Calculated properties

OFR2 gives Sc8Te3Se5 (Imm2) a calculated band gap of 0.0 eV. optB86b-vdW predicts that wolframite-type NbInO4 has a calculated band gap of 3.3 eV. rSCAN predicts that Al2CoZr3Hf3 (P-62m, #189) has a calculated band gap of 0.0 eV. r²SCAN gives a rock-salt CeO(001) slab (7.4 Å thick film) a calculated band gap of 0.0 eV. Measurements on bulk MoVC (hexagonal) find a band gap of 0 eV (a metal, no gap). LDA predicts that a MoVC(11-20) slab (P3m1, #156) (7.4 Å thick film) has a calculated band gap of 0.0 eV. HSE predicts that the (100) surface of Zr6AuAg (I4/mmm) (6.7 Å film) has a calculated band gap of 0.0 eV. HISS+SOC predicts that HgCd4S4Se (R3m, #160) has a calculated band gap of 1.6 eV. HISS predicts that the (11-20) surface of KNCO (R3m) (6.2 Å film) has a calculated band gap of 6.0 eV. Experiment gives TaZn2N3 (alloy, P63mc) a band gap of 2.4 eV (film, UV-Vis absorption). GGA-PBEsol predicts that TaZn2N3 (Cmc2_1, #36) has a calculated band gap of 2.2 eV. PBEsol+D3 gives the (100) surface of CaAuBiSe3 (P21/m) (15.1 Å film) a calculated band gap of 0.5 eV. HSE predicts that AlIn2PAs2 (I-4m2, #119) has a calculated band gap of 1.4 eV. HSE12s predicts that Pt4S3Se5 (Pm, #6) has a calculated band gap of 0.4 eV. In experiments on bulk ZrO2 (phase not stated), the band gap is 5.8 eV (indirect). r²SCAN gives the (010) surface of ZrO2 (C2/m) (7.4 Å film) a calculated band gap of 4.1 eV. HSE predicts that a thin (010)-oriented layer of Zn5Ni2La (~7 Å thick, indexed on the ordered crystal's axes, outermost Zn replaced by Cd) has a calculated band gap of 0.0 eV. GAM gives a Ni2Mo(10-10) slab (P6/mmm, #191) (10.5 Å thick film) a calculated band gap of 0.0 eV. HSE predicts that SnZn4Sc3Si (P-6, #174) has a calculated band gap of 0.0 eV. GGA-PBEsol predicts that the (10-10) surface of MgPtSn (P-62m) (4.3 Å film) has a calculated band gap of 0.0 eV. HSE gives In3Ni2Sb (Fmm2, #42) a calculated band gap of 0.0 eV. HISS predicts that a Mo2Ta(110) slab (P4/mmm, #123) (9.0 Å thick film) has a calculated band gap of 0.0 eV. r2SCAN-L gives D019 Ir3W a calculated band gap of 0.0 eV. mBEEF predicts that the (10-10) surface of La3AuAl3Si2 (P-62m) (12.5 Å film) has a calculated band gap of 0.0 eV. r²SCAN gives the (11-20) surface of Li2SrSe2 (P-3m1) (8.6 Å film) a calculated band gap of 3.2 eV. In the lab, bulk Cu2Mg (Fd-3m) shows a band gap of 0 eV (a metal, no gap). HSE gives a Cu2Mg(10-10) slab (P6_3/mmc, #194) (4.3 Å thick film) a calculated band gap of 0.0 eV. HSE gives the (110) surface of Mg5Rh4Pt (P4/mmm) (4.4 Å film) a calculated band gap of 0.0 eV.